Experiment gives CeO2 (Fm-3m) a smallest direct gap of 3.27 eV (cubic fluorite, powder, UV-vis absorption). When ceria (CeO2) (Fm-3m) is calculated with hybrid DFT (HSE06), the computed minimum direct band gap is 3.605 eV.

We ran PBE0@PBE on InGa5N6 (Cm) and found that its computed minimum direct band gap is 3.103 eV.

When ordered Ge0.25Si0.75O2 (P3m1) is calculated with RPBE, the computed minimum direct band gap is 4.699 eV.

When zinc-blende GeC (-2.25% (110) biaxial strain) is calculated with HSE06@PBE, the computed minimum direct band gap is 4.795 eV.

We ran HSE06@PBE on ordered ZnS0.75Se0.25 (P3m1) (at p = 1.5 GPa) and found that its computed minimum direct band gap is 2.820 eV.

We ran HSE06@PBE on ordered Cd0.5Zn0.5S (R3m) (uniaxial strain ∥ [0001]: -2.4%) and found that its computed minimum direct band gap is 2.388 eV.

As measured, unstrained TiBaO3 (tetragonal, P4mm) has a smallest direct gap of 3.13 eV (single crystal, 298 K, from k^2 extrapolation, optical absorption edge). We ran B3LYP on tetragonal TiBaO3 (P4mm) (+3% (100) biaxial strain) and found that its computed minimum direct band gap is 4.007 eV.

As measured, Cs3Sb2Cl9 (orthorhombic beta phase, Pnma) at ambient pressure has an optical gap of 2.98 eV (UV-vis diffuse reflectance). We ran revPBE+D3(BJ) on α-Cs3Sb2Cl9 (P321) (at p = 6 GPa) and found that its computed minimum direct band gap is 1.823 eV.